DFT results

When tetragonal Cd2Se3Zn (space group No. 119) is calculated with PBEsol (remark: without LO-TO splitting), the highest optical phonon frequency at Γ is 205 cm^-1.
We ran PBEsol on hexagonal Na3Sb (space group P63/mmc) (remark: without LO-TO splitting) and found that its highest optical phonon frequency at Γ is 204 cm^-1.
We ran r²SCAN on trigonal AgCu2Rh (space group No. 156) (remark: without LO-TO splitting) and found that its highest optical phonon frequency at Γ is 246 cm^-1.
We ran PBEsol on rosiaite-type O6Sb2Sr (remark: without LO-TO splitting) and found that its highest optical phonon frequency at Γ is 648 cm^-1.
We ran PBEsol on PdBiSe (space group P213) (remark: without LO-TO splitting) and found that its highest optical phonon frequency at Γ is 181 cm^-1.
When rock-salt CHf (space group No. 225) is calculated with vdW-DF-cx (remark: without LO-TO splitting), the highest optical phonon frequency at Γ is 460 cm^-1.
When InAl2P2As (space group P3m1) is calculated with PBEsol (remark: without LO-TO splitting), the highest optical phonon frequency at Γ is 417 cm^-1.
When trigonal CuRh (space group No. 164) (on the lattice of RuRh) is calculated with PET-MAD-S 1.6 (machine-learned potential) (remark: without LO-TO splitting), the highest optical phonon frequency at Γ is 210 cm^-1.
When L12 LaPd3 (-3.6% biaxial strain in the (001) plane, other dimensions held) is calculated with PBEsol (remark: without LO-TO splitting), the highest optical phonon frequency at Γ is 193 cm^-1.
We ran PBE on tetragonal H2Zr (remark: without LO-TO splitting) and found that its highest optical phonon frequency at Γ is 1290 cm^-1.
We ran PET-OMAD-S (machine-learned potential) on cubic AuNa2Sn (space group No. 216) (remark: without LO-TO splitting) and found that its highest optical phonon frequency at Γ is 205 cm^-1.
When cubic Cu2ZnZr (space group No. 225) is calculated with PBEsol (remark: without LO-TO splitting), the highest optical phonon frequency at Γ is 224 cm^-1.
We ran MEAM (force field) on hcp Y (space group P63/mmc) (+1% biaxial strain in the (0001) plane) (remark: without LO-TO splitting) and found that its highest optical phonon frequency at Γ is 137 cm^-1.
When 2H-SiC (space group P63mc) (+1.6% biaxial strain in the (0001) plane) is calculated with PBEsol (remark: without LO-TO splitting), the highest optical phonon frequency at Γ is 813 cm^-1. Measurements on unstrained SiC (3-layer polytype, F-43m) find a highest zone-centre phonon of 795 cm⁻¹ (Raman).
When monoclinic ordered Cd0.25Zn0.75S (space group No. 8) is calculated with PET-OMAD-S (machine-learned potential) (remark: without LO-TO splitting), the highest optical phonon frequency at Γ is 328 cm^-1.
We ran PET-OMat-S (machine-learned potential) on AlB2-type VB2 (space group P6/mmm) (remark: without LO-TO splitting) and found that its highest optical phonon frequency at Γ is 911 cm^-1.
When trigonal Ni2Ti3 (space group No. 164) is calculated with r²SCAN (remark: doubtful; without LO-TO splitting), the highest optical phonon frequency at Γ is 264 cm^-1.
We ran r²SCAN on cubic AlRuTiW (space group No. 216) (remark: without LO-TO splitting) and found that its highest optical phonon frequency at Γ is 327 cm^-1.
When orthorhombic AgIrW2 (space group No. 25) is calculated with SevenNet-l3i5 (machine-learned potential) (remark: without LO-TO splitting), the highest optical phonon frequency at Γ is 227 cm^-1.
When rock-salt CaTe (at 6 GPa) is calculated with PBEsol (remark: without LO-TO splitting), the highest optical phonon frequency at Γ is 204 cm^-1.
We ran r²SCAN on cubic Mo2NbW (space group No. 225) (remark: without LO-TO splitting) and found that its highest optical phonon frequency at Γ is 252 cm^-1.
We ran PBEsol on L12 Pt3Pb (space group Pm-3m) (remark: without LO-TO splitting) and found that its highest optical phonon frequency at Γ is 159 cm^-1.
We ran PET-OMAD-S (machine-learned potential) on tetragonal LaOs2Si2 (space group No. 139) (remark: without LO-TO splitting) and found that its highest optical phonon frequency at Γ is 377 cm^-1.
When trigonal AlN3ScY (space group No. 156) is calculated with PBEsol (remark: without LO-TO splitting), the highest optical phonon frequency at Γ is 660 cm^-1.
When AlB2-type NbB2 (space group P6/mmm) (-1% biaxial strain in the (11-20) plane) is calculated with PBEsol (remark: without LO-TO splitting), the highest optical phonon frequency at Γ is 834 cm^-1.
When zinc-blende CdSe (space group No. 216) (at 1.5 GPa) is calculated with PBEsol (remark: without LO-TO splitting), the highest optical phonon frequency at Γ is 176 cm^-1. When CdSe (zincblende, F-43m) at ambient pressure is measured, the zone-centre TO phonon is 169 cm⁻¹ (300 K).
We ran PET-OMAD-S (machine-learned potential) on tetragonal ordered Ga0.5In0.5N (space group No. 115) (remark: without LO-TO splitting) and found that its highest optical phonon frequency at Γ is 607 cm^-1.
We ran MACE-MPA-0 (machine-learned potential) on trigonal AgAl3Co (space group No. 156) (remark: without LO-TO splitting) and found that its highest optical phonon frequency at Γ is 360 cm^-1.
We ran CHGNet 0.3.0 (machine-learned potential) on hcp Ag (space group No. 194) (+1% uniaxial strain along [1-100]) (remark: without LO-TO splitting) and found that its highest optical phonon frequency at Γ is 120 cm^-1.
When zinc-blende InSb (at 6 GPa) is calculated with PBE (remark: without LO-TO splitting), the highest optical phonon frequency at Γ is 195 cm^-1. As measured, InSb (zinc blende, F-43m) at ambient pressure has a highest zone-centre phonon of 180 cm⁻¹ (Raman spectroscopy).
When galena (PbS) (space group No. 225) is calculated with PET-OMAD-S (machine-learned potential) (remark: without LO-TO splitting), the highest optical phonon frequency at Γ is 71 cm^-1. In the lab, PbS (Fm-3m) shows a highest zone-centre phonon of 65.04 cm⁻¹ (300 K, zone-centre TO phonon).
When half-Heusler MgNiSb is calculated with PBEsol (remark: without LO-TO splitting), the highest optical phonon frequency at Γ is 258 cm^-1.